## Fe3O2(O2)3 in R-3m, interstitial O
r²SCAN+U results
E$_{b}$ of one added O atom: -0.88 eV
relaxation volume Ω$_{rel}$ of an interstitial oxygen atom: 3.3 Å³
change in total magnetization of the cell upon insertion of one O atom: 2 μB
absolute value of the volume change upon addition of a single oxygen atom: 3.28 Å³

## GaMg$_{2}$PN$_{4}$ in Pmn2$_{1}$, orthorhombic
G0W0 with spin-orbit coupling results
computed E$_{gap}$: 4.62 eV

## CaCu6O8 in Fm-3m
r²SCAN results
remark: the magnetic order is undecided
net spin moment: 0.13 μB per atom

## Al4Sb3N in P-43m
r²SCAN results
E$_{form}$: -0.23 eV/atom

## Zintl phase TlNa
r²SCAN results
net spin moment: 0.00 μB per atom

## InPd$_{3}$Sb$_{2}$ in Cmcm, orthorhombic
r²SCAN results
E$_{form}$: -0.49 eV/atom

## SiTe in Cmc2$_{1}$, orthorhombic
r²SCAN results
E$_{form}$: -0.03 eV/atom

## γ-AlTi
r²SCAN+rVV10 results
E$_{form}$: -0.44 eV/atom
observed: formation enthalpy -72.7 kJ/mol

## Sillén-type BaBiO2Br in Cmcm
HSE results
computed E$_{gap}$: 4.25 eV

## Sc$_{3}$PbTe$_{2}$ in Immm, orthorhombic
r²SCAN+rVV10 results
elongation of the Wulff shape: 1
Wulff shape flatness: 1.08
weighted surface energy γ̄ (Wulff shape): 0.67 J/m2
E$_{f}$ of a 5 nm nanoparticle: -0.939 eV/atom
sphericity of the Wulff shape: 0.83

## Mg$_{3}$PdAl$_{4}$(HPO$_{4}$)$_{4}$(PO$_{4}$)$_{4}$·8H$_{2}$O in P1, triclinic
r²SCAN results
shear modulus of elasticity: 31 GPa
E: 74 GPa

## ordered GeTe$_{0.5}$Se$_{0.5}$ in R$\bar{3}$m, rhombohedral
HSE results
volume: 24.2 Å³/atom

## Mo$_{7}$W$_{24}$Ge in Fm$\bar{3}$m, cubic
r²SCAN results
K$_{0}$: 305 GPa

## RhDySi in Pnma, orthorhombic
r²SCAN results
volume: 17.8 Å³/atom

## ordered LiTa$_{0.5}$Nb$_{0.5}$O$_{3}$ in R3, rhombohedral
G₀W₀@r²SCAN (with r²SCAN's spin-orbit coupling added) results
computed min. direct gap (G0W0, incl. SOC): 5.50 eV
computed offset of the smallest direct gap above the band gap in G0W0 with SOC: 0.07 eV

## Sr2CaTeO6 in P21/c
r²SCAN+rVV10 results
crystallographic density D$_{x}$: 5.28 g cm⁻³
decomposition energy (negative if stable): -39 meV/atom
atomisation energy per atom: 5.26 eV/atom